First-principles data

DFT-r2SCAN gives Sc6InAgZn4 (I4/mmm) (remark: without LO-TO splitting) a highest-frequency Γ mode without LO–TO splitting of 247 1/cm.

DFT-r2SCAN gives BaAu₂ (P6/mmm) (remark: without LO-TO splitting) a highest-frequency Γ mode without LO–TO splitting of 106 1/cm.

r2SCAN+D3(BJ) predicts that Te2As2S (R-3m) (at 2 GPa) (remark: without LO-TO splitting) has a highest-frequency Γ mode without LO–TO splitting of 238 1/cm.

r2SCAN+D3(BJ) predicts that SbPTeSe₂ (Cm) (lattice parameters set to SbAsTeSe₂ values) (remark: without LO-TO splitting) has a highest-frequency Γ mode without LO–TO splitting of 351 1/cm.

As measured, Cl (Cmce) at ambient pressure has a highest zone-centre phonon of 539 cm⁻¹ (Raman spectroscopy). rev-vdW-DF2 predicts that Cl (Fmmm) (external pressure of 2 GPa) (remark: without LO-TO splitting) has a highest-frequency Γ mode without LO–TO splitting of 464 1/cm.

HSEsol predicts that Na2GeN2 (I4/mmm) (+1.5% biaxial strain in the (100) plane) (remark: without LO-TO splitting) has a highest-frequency Γ mode without LO–TO splitting of 996 1/cm.

DFT-r2SCAN predicts that Ga₃P₂As (I-4m2) (ε_biax = -1% in the (001) plane) (remark: without LO-TO splitting) has a highest-frequency Γ mode without LO–TO splitting of 379 1/cm.

DFT-r2SCAN predicts that B₆PAs₃Sb₂ (P3m1) (remark: without LO-TO splitting) has a highest-frequency Γ mode without LO–TO splitting of 751 1/cm.

SOGGA gives YPd₂Sn (Fm-3m) (external pressure of 10 GPa) (remark: without LO-TO splitting) a highest-frequency Γ mode without LO–TO splitting of 202 1/cm.

DFT-r2SCAN predicts that TaWMo₄ (Cmmm) (ε_biax = -3% in the (010) plane) (remark: without LO-TO splitting) has a highest-frequency Γ mode without LO–TO splitting of 297 1/cm.

DFT-r2SCAN predicts that KAlSbH (R3m) (ε_biax = -2% in the (0001) plane) (remark: without LO-TO splitting) has a highest-frequency Γ mode without LO–TO splitting of 1604 1/cm.

PET-OMat-S (machine-learned potential) gives YSH (P6₃/mmc) (ε_biax = +2% in the (11-20) plane) (remark: without LO-TO splitting) a highest-frequency Γ mode without LO–TO splitting of 1159 1/cm.

DFT-PBEsol gives SrGeTa₂O₈ (C2/m) (remark: without LO-TO splitting) a highest-frequency Γ mode without LO–TO splitting of 921 1/cm.

r2SCAN+rVV10 gives GeZr₂S₃Se₃ (P3m1) (remark: without LO-TO splitting) a highest-frequency Γ mode without LO–TO splitting of 343 1/cm.

DFT-r2SCAN gives LiLa₂AuO₂Te₂ (P-4m2) (lattice parameters set to LiLa₂AuO₂Se₂ values) (remark: without LO-TO splitting) a highest-frequency Γ mode without LO–TO splitting of 438 1/cm.

SevenNet-0 (machine-learned potential) predicts that MgHfIrZn (F-43m) (on the lattice of MgTiIrZn) (remark: without LO-TO splitting) has a highest-frequency Γ mode without LO–TO splitting of 281 1/cm.